First-principles data

TaRu₄Al₃ (#123) by r²SCAN → electron-phonon resistivity at 300 K 11.0 micro-ohm cm
MnSnBr₆ (#148) by PBEsol → net magnetization 0.00 μB/atom
Pb2Sn2Se2TeS (Cm), +1.6% uniaxial strain along [010], other dimensions held by LMBJ → calculated electronic band gap 0.68 eV
Hf₂SnSTe₄Se (#1) by rev-vdW-DF2 → density of states within about 0.4 eV of the Fermi energy 0.464 states/eV per atom
ordered W₀.₂₅Mo₀.₇₅S₂ (#187), +1.12% shear strain between [1-100] and [0001] by HSE06+D3(BJ) → lowest ω_opt(Γ) (< 0 if imaginary) 25.47 cm^-1
CdI2-type SiS₂, -1.5% biaxial strain in the (0001) plane by LDA (remark: without LO-TO splitting) → highest-frequency Γ mode without LO–TO splitting 592 cm^-1 [expt.: unstrained SiS2 (bulk chain structure of edge-sharing tetrahedra, Ibam): highest zone-centre phonon = 630 cm⁻¹ (Raman)]
CsNaMoCl₆ (#149), +1.2% biaxial strain in the (0001) plane by r²SCAN → unit-cell parameter a 6.912 Å, c-axis lattice parameter 7.523 Å, density 2.478 g/cc, avg. NN distance rNN 2.563 Å, shortest Na nearest-neighbour distance 2.812 Å, maximum distance from Na to its first-shell neighbors 2.812 Å
InGa₅Se₅S (#8), at 4 GPa by rVV10 → lowest ω_opt(Γ) (< 0 if imaginary) 50.56 cm^-1
YAgSe₂ (#12), -1% biaxial strain in the (010) plane by PBEsol → calculated electronic band gap 1.39 eV
Si₄C₃Ge (#215) by BEEF-vdW → density of states within about 0.2 eV of the Fermi energy 0.140 states/eV per atom
Ge₇C (#8) by r²SCAN (remark: without LO-TO splitting) → highest-frequency Γ mode without LO–TO splitting 622 cm^-1
Ir₄Cu (#87) by SOGGA → average volume per atom 13.5 Å³ per atom